First-principles data

Measurements on SnCdP2 (I-42d) find a band gap of 1.17 eV. Calculations on chalcopyrite SnCdP2 in I-42d with r²SCAN yield a computed min. direct gap of 0.78 eV.

Calculations on B3O3N in R32 with HSE06 yield a computed min. direct gap of 6.12 eV, a calculated density of 1.02 g/cm3 and an E_hull (compound itself excluded from the hull) of 28 meV per atom.

With HSE06, we obtain for CdAs4 in P21/c a computed min. direct gap of 0.42 eV.

With HSE06, we obtain for Zn2BeTe3 in Imm2 a computed min. direct gap of 2.78 eV, a computed band gap in the presence of spin-orbit coupling of 2.50 eV, a calculated density of 5.44 g/cm3 and an E_hull (compound itself excluded from the hull) of 15 meV per atom.

Calculations on FeOCl-type ZrNI with HSE06 yield a computed min. direct gap of 2.16 eV and a computed band gap in the presence of spin-orbit coupling of 2.00 eV.

With r2SCAN+U, we obtain for Cu2Ta4O11 in P21/m a computed min. direct gap of 1.69 eV.

With HSE06, we obtain for TiZn3Ge2N6 in Pna21 a computed min. direct gap of 3.94 eV, a computed band gap in the presence of spin-orbit coupling of 3.94 eV, a calculated density of 5.65 g/cm3 and an E_hull (compound itself excluded from the hull) of 13 meV per atom.

In experiments on TiBaO3 (P4mm), the smallest direct gap is 3.05 eV (298 K, optical absorption). In experiments on TiBaO3 (tetragonal, P4mm), the density is 6000 kg/m³, or 6 g/cm³. With HSE06, we obtain for rhombohedral TiBaO3 in R3m a computed min. direct gap of 4.51 eV, a calculated density of 5.98 g/cm3 and an E_hull (compound itself excluded from the hull) of -29 meV per atom.

Calculations on Sn3Te2Se in Pnma with HSE06 yield a computed min. direct gap of 0.85 eV.

Calculations on TiCdK2Se4 in I-42m with r2SCANh yield a computed min. direct gap of 2.78 eV, a computed band gap in the presence of spin-orbit coupling of 2.67 eV, a calculated density of 4.15 g/cm3 and an E_hull (compound itself excluded from the hull) of 28 meV per atom.

Measurements on PbSeO3 (P21/m) find a band gap of 3.17 eV. Calculations on PbSeO3 in P21/m with HSE06 yield a computed min. direct gap of 4.17 eV.

Calculations on Cd2Hf2(CN2)3N2 in R-3m with HSE06 yield a computed min. direct gap of 3.78 eV.

In experiments on InTlS2 (monoclinic layered, C2/c), the smallest direct gap is 2.28 eV (300 K, optical measurements). Calculations on TlSe-type InTlS2 with HSE06 yield a computed min. direct gap of 1.49 eV.

When V2O5 (Pmmn) is measured, the smallest direct gap is 2.3 eV (powder, diffuse reflectance). Calculations on V2O5 in P4/n with HSE06 yield a computed min. direct gap of 2.56 eV.

In experiments on BeH2 (amorphous), the density is 0.65 g/cm³ (298 K). With HSE06, we obtain for BeH2 in I-42d a computed min. direct gap of 7.09 eV, a calculated density of 0.75 g/cm3 and an E_hull (compound itself excluded from the hull) of -71 meV per atom.

With HSE06, we obtain for Ca6CBi2 in Fm-3m a computed min. direct gap of 1.17 eV.

Calculations on CeBaN2 in R-3m with HSE06 yield a computed min. direct gap of 1.23 eV.

Calculations on Ca2AgO3 in C2/c with HSE06 yield a computed min. direct gap of 1.44 eV and a computed band gap in the presence of spin-orbit coupling of 1.42 eV.

Calculations on Be4SeS3 in I-42m with HSE06 yield a computed min. direct gap of 3.85 eV, a computed band gap in the presence of spin-orbit coupling of 3.64 eV, a calculated density of 2.93 g/cm3 and an E_hull (compound itself excluded from the hull) of 10 meV per atom.

With HSE06, we obtain for ZnCdTeSe in R3m a computed min. direct gap of 1.60 eV and a computed band gap in the presence of spin-orbit coupling of 1.33 eV.

Calculations on Li2Ge3B12 in P42/mmc with HSE06 yield a computed min. direct gap of 1.39 eV.

With HSE06+D3, we obtain for CuSbTeSe in Pnma a computed min. direct gap of 1.41 eV, a calculated density of 6.55 g/cm3 and an E_hull (compound itself excluded from the hull) of 21 meV per atom.

Calculations on MnCaNCl in Pmmn with HSE06 yield a computed min. direct gap of 2.13 eV.

With HSE06, we obtain for RbB2AsO6 in I-42d a computed min. direct gap of 5.99 eV and a computed band gap in the presence of spin-orbit coupling of 5.99 eV.